Computed values

crystal & space group & case & method & result & experiment \\
\hline
BaLaNb₂O₆ & P4/mmm, #123 & - & DFT-PBEsol & density of electronic states g(E) within roughly 0.2 eV on either side of the Fermi level 0.359 states/eV per atom & - \\
wurtzite CdO & P6₃mc, #186 & uniaxial strain ∥ [1-100]: -1% & SOGGA & mean atomic volume 16.2 Å3/atom & unstrained CdO (Fm-3m): volume 12.95 Å³/atom (diffraction) \\